| crystal | space group | case | functional | remark | result | experiment |
|---|---|---|---|---|---|---|
| AlTl2 | I4/mmm, no. 139 | - | DFT-PBE | - | volume 27 Å³/atom | - |
| MnPS3 | C2/m | - | DFT-r2SCAN | not the ground state | largest spin moment on one atom 4.400 μB | ordered moment = 4.43 μB (for Mn, by neutron diffraction) |
| VTiO3 | R-3, no. 148 | - | DFT-PBE | not the ground state | density 4.732 g/cm³; mean distance to the nearest neighbour 1.987 Å; lattice constant a 5.040 Å; lattice constant c 14.05 Å; mean distance from the V site to its 6 nearest neighbours 2.040 Å | - |
| Ga2SbAs | P-4m2 | +1.12% shear strain between [100] and [001] | PET-MAD-S 1.6 (machine-learned potential) | - | energy relative to the unstrained cell 0.575 meV/atom; shear stress 0.581 GPa | - |
| Y6InGaN8 | C2/m | +0.8% uniaxial strain along [010] | MACE-MPA-0 (machine-learned potential) | - | volume 14 Å³/atom | - |
| AgI | P6_3mc, no. 186 | input structure in space group P63mc | PET-MAD-S 1.6+D3(BJ) (machine-learned potential) | - | volume 32 Å³/atom | AgI (P6mm): volume = 34.45 Å³/atom (diffraction) |
| ZrIn | Pm-3m | - | DFT-PBEsol | - | volume 22 Å³/atom | - |
| ZnMg2O3 | P-3m1, no. 164 | -1.2% [0001] uniaxial strain | DFT-PBE | - | energy relative to the unstrained cell 1.326 meV/atom; uniaxial stress, positive in tension -3.370 GPa | - |
| CuFe5Se6 | R-3, no. 148 | - | DFT-PBE | - | magnetic moment 0.8 μB/atom | - |
| zinc blende AlP | F-43m, no. 216 | - | DFT-PBE | - | calculated band gap 1.6 eV | band gap = 2.43 eV |
| BiAlSr2O6 | Fm-3m, no. 225 | constrained to the Sr2AlTaO6 lattice | DFT-PBE | - | mean distance to the nearest neighbour 2.075 Å; mean distance from the Bi site to its 6 nearest neighbours 2.053 Å | - |
| Sn2RbSb3O12 | R-3, no. 148 | - | MACE-MPA-0 (machine-learned potential) | without LO-TO splitting | highest zone-center phonon 814 cm-1 | - |
| Li4Au2InSn | R3m | - | MACE-MPA-0 (machine-learned potential) | - | volume 17 Å³/atom | - |
| NiAu2Fe | P4/mmm, no. 123 | - | EAM (force field) | - | shear modulus (Hill average) 39.34 GPa; Young's modulus (Hill average) 108.3 GPa; elastic constant C11 224.5 GPa; elastic constant C12 108.6 GPa; elastic constant C13 135.5 GPa; elastic constant C33 143.8 GPa | - |
| Cu6Hg3As4S12 | R3 | +1.5% uniaxial strain along [0001] | DFT-PBE | - | calculated band gap 0.4 eV | - |
| GdEr3S5Se | P21/m | - | PBE+U | - | formation energy -2.3 eV/atom | - |